Calculations on hexagonal NbTiSi2 (P-6m2, #187) with SCAN yield a density of states within about 0.2 eV of the Fermi level of 0.410 states/eV per atom and a mean Fermi velocity of 6.485 10⁵ m/s.
Calculations on AuCuSnBi (P3m1) (-2% biaxial strain in the (11-20) plane) with SevenNet-l3i5 (machine-learned potential) yield an energy relative to the unstrained cell of 3.971 meV/atom and a mean in-plane stress, positive in tension of -1.398 GPa.
With DFT (PBE), we obtain for Cu2PbO2 (C2/c) (+6.75% shear strain between [100] and [010]) a mean distance to the nearest neighbour of 1.954 Å, a shortest distance from Pb to its first shell of neighbours of 2.311 Å and a longest distance from Pb to its first shell of neighbours of 2.556 Å.
With DFT (PBEsol), we obtain for hexagonal Ba2CuTe3 (P-6, #174) a volume of 47.1 Å³ per atom.
With r2SCAN meta-GGA, we obtain for orthorhombic tetratantalum hafnium pentacarbide (HfTa4C5) (Immm, #71) (+0.5% [001] uniaxial strain) a volume of 11.4 Å³ per atom.
When unstrained AlSb (F-43m) is measured, the volume is 28.86 Å³/atom (diffraction). With DFT-LDA, we obtain for cubic aluminum antimonide (AlSb) (F-43m, #216) (-3% equibiaxial strain in (001)) a volume of 27.9 Å³ per atom.
Calculations on rhombohedral ZnNi3O4 (R-3m, #166) (+2% equibiaxial strain in (0001)) with vdW-DF yield a calculated band gap of 1.05 eV.
Calculations on trigonal ZrSiC2 (P3m1, #156) (+2% (0001) biaxial strain, out-of-plane dimension fixed) with MACE-MPA-0 (machine-learned potential) yield an energy relative to the unstrained cell of 10.49 meV/atom and a mean in-plane stress, positive in tension of 5.945 GPa.
Calculations on orthorhombic InAl3B4N8 (Pmm2, #25) with DFT-LDA yield a mean electron mass of 0.62 electron masses.
With MACE-MPA-0 (machine-learned potential), we obtain for GeSi2O6 (C2) (+1.6% uniaxial strain along [001]) a volume of 13.7 Å³ per atom.
With PET-OMAD-S (machine-learned potential), we obtain for rhombohedral Li7BiO6 (R3, #146) (cell parameters taken from Li7NbO6) a bulk modulus of 110 GPa.
Calculations on orthorhombic Hf2CoNi3Si4 (C222, #21) with SevenNet-0 (machine-learned potential) yield a volume of 13.6 Å³ per atom.
Calculations on Li2FeCoO4 (I-4m2) with r2SCAN meta-GGA (remark: doubtful: it includes the strain energy of another functional's geometry) yield an energy of formation of -1.70 eV per atom.
With r²SCAN+D3(BJ), we obtain for AlNbAs2Cl2 (P2/m) (at 8 GPa) (remark: doubtful: the k-mesh, or the interpolation on it, may be too coarse) a density of states within about 0.2 eV of the Fermi level of 0.431 states/eV per atom.
With PBE+D3(BJ), we obtain for AsVSe4 (P-6m2) (on the lattice of SbVSe4) a mean distance to the nearest neighbour of 2.609 Å and a mean distance from the As site to its 6 nearest neighbours of 2.683 Å.
With DFT (PBEsol), we obtain for hexagonal In2GaAlS6 (P-6m2, #187) a mean electron mass of 0.09 electron masses.